CdP4 in P21/c by PBEsol -> cell length a 5.223 angstrom, b-axis length 5.120 angstrom, lattice constant c 7.601 angstrom, D_calc 3.911 g cm⁻³, average distance from each atom to its closest neighbor 2.273 angstrom, β (conventional cell) 99.17 degrees; vs experiment: a = 5.27, b = 5.19, c = 7.66 Å (X-ray diffraction, on the paper's own axes), density 3.9 g/cm³ (monoclinic)
rhombohedral tetraaluminium tricarbide, neutral vacancy on the C sublattice (5-fold site), biaxial ε∥ = +1.5% on (0001), 49 atoms/cell by PBEsol -> average outward displacement of the defect's nearest neighbors 0.015 angstrom, maximum host-atom displacement 0.206 angstrom
cubic ZnSc2N2F2 in F-43m by SevenNet-0 (machine-learned potential) -> incompressibility 107 GPa
trigonal NbMoSe4 in P-3m1, neutral H at an interstitial site, supercell of 36 atoms by optB88-vdW (remark: doubtful: the cell's symmetry or starting geometry may have kept it from a lower structure) -> electronic DOS in a window of about ±0.4 eV centered on the Fermi energy 0.478 states/eV per atom